DFT results

[PBEsol] LiSn2I5 [C2] (remark: without LO-TO splitting): highest Γ-point phonon frequency = 223 1/cm
[PBEsol] zirconium disulfide [C2/m] (remark: without LO-TO splitting): highest Γ-point phonon frequency = 395 1/cm; vs expt.: ZrS2 (P-3m1): highest zone-centre phonon = 335 cm⁻¹ (Raman at room temperature)
[rVV10] WSn2SSe5 [P3m1]: density of states N(E) averaged over approximately E_F ± 0.2 eV = 0.244 states/eV per atom, isotropic shear modulus μ (Hill approximation) = 20.47 GPa, Young's modulus (Voigt–Reuss–Hill average) = 52.15 GPa, single-crystal elastic constant C11 = 107.0 GPa, single-crystal elastic constant C12 = 32.82 GPa, single-crystal elastic constant C13 = 17.30 GPa
[MACE-MPA-0 (machine-learned potential)] ordered Hg0.25Zn0.75S0.5Se0.5 [Pm], uniaxial [100] strain of +1% (remark: without LO-TO splitting): highest Γ-point phonon frequency = 289 1/cm
[PBEsol+D3] zinc indate [Cmcm] (remark: doubtful: it includes the strain energy of another functional's geometry): formation enthalpy = -1.58 eV/atom
[HSE06] Zn3Ag2Pt [P4/mmm]: volume = 15.5 Å3/atom
[HSE06] Ni2Lu2Te [P-6m2] (remark: doubtful: it includes the strain energy of another functional's geometry): formation enthalpy = -0.79 eV/atom
[r²SCAN] MgRb2O2 [Ibam]: theoretical density = 3.982 g/cc, mean nearest-neighbour distance = 2.320 Å, lattice parameter a = 6.291 Å, b lattice parameter = 10.97 Å, c = 5.494 Å, average Mg-site bond length (4 nearest neighbors) = 2.004 Å
[PBEsol] GaGeO3 [P-31m]: electron band mass = 0.26 m₀
[EV93] BiCr2AgCl8 [I422] (remark: not the ground state): total magnetic moment per atom = 0.67 Bohr magnetons per atom
[r²SCAN] tantalum(V) nitride [Cmcm], +2.25% equibiaxial strain in (010): longest N bond length in the first coordination shell = 2.261 Å, lattice strain Δd/d_0 of the (010) planes = -1.802 %
[mTASK] InAlSe2 [Cc]: electron band mass = 0.27 m₀
[HSEsol+SOC] BiVNb2 [P4/mmm]: density of states N(E) averaged over approximately E_F ± 0.4 eV = 0.463 states/eV per atom
[HSE06] ordered Hg0.5Cd0.5S0.5Te0.5 [R3m]: formation enthalpy = -0.38 eV/atom
[r²SCAN+SOC] Ga5N2PAs2 [Cm]: harmonic mean of the directional hole effective masses = 0.127 m₀
[r²SCAN] ZnIrSr [P-6m2]: basal-plane resistivity due to electron-phonon scattering at 300 K = 5.621 uOhm cm, phonon-limited electrical resistivity ρ_c at 300 K = 27.39 uOhm cm, total EPC strength λ = 0.142, average distance an electron travels between collisions at 300 K = 23.46 nm
[PBEsol] ordered MgSb1.5As0.5 [C2] (remark: without LO-TO splitting): highest Γ-point phonon frequency = 275 1/cm
[PBEsol] PdFe2 [Fd-3m]: B_0 = 199 GPa
[PBEsol] VTiB4 [P6/mmm]: (ρλ)_c = 10.25 10⁻¹⁶ Ω m²
[r²SCAN] In4BAs5 [R3m], in the unit cell of In4BSb5 (remark: without LO-TO splitting): highest Γ-point phonon frequency = 519 1/cm
[r²SCAN] delta-AuSn [P63/mmc]: volume = 23.0 Å3/atom; vs expt.: volume = 22.35 Å³/atom (diffraction)
[PET-MAD-S 1.6 (machine-learned potential)] SnZnCa [F-43m] (remark: without LO-TO splitting): highest Γ-point phonon frequency = 198 1/cm
[optPBE-vdW] Cu2NiTi [P4/nmm]: volume = 13.0 Å3/atom
[r²SCAN+SOC] ordered Ba0.25Sr0.75CuSb [C2/m]: density of states N(E) averaged over approximately E_F ± 0.4 eV = 0.171 states/eV per atom
[PBEsol] ZrSn3S5Se3 [R3m]: softest optical mode frequency at q = 0 (negative if unstable) = -29.21 1/cm
[PBEsol] GaRb2F5 [P4/mmm] (remark: without LO-TO splitting): highest Γ-point phonon frequency = 501 1/cm
[HSE06] MgCdSeS [Pmm2] (remark: doubtful: it includes the strain energy of another functional's geometry): excess enthalpy over a mechanical mixture of Pmmn MgCdS2 and Pmmn MgCdSe2 = 19.09 meV/atom
[r²SCAN] Sr3SbBr3 [Pm-3m]: electron band mass = 0.40 m₀
[LDA] MnP-type vanadium monosulfide: volume = 12.8 Å3/atom; vs expt.: volume = 14.11 Å³/atom (diffraction)
[DD-r²SCANH] HfTeCl2 [R3m]: theoretical band gap = 2.16 eV
[r²SCAN] Nb2TaSi3C6 [P3m1]: volume = 12.2 Å3/atom
[HSE06] VNi5 [C2/m]: volume = 10.7 Å3/atom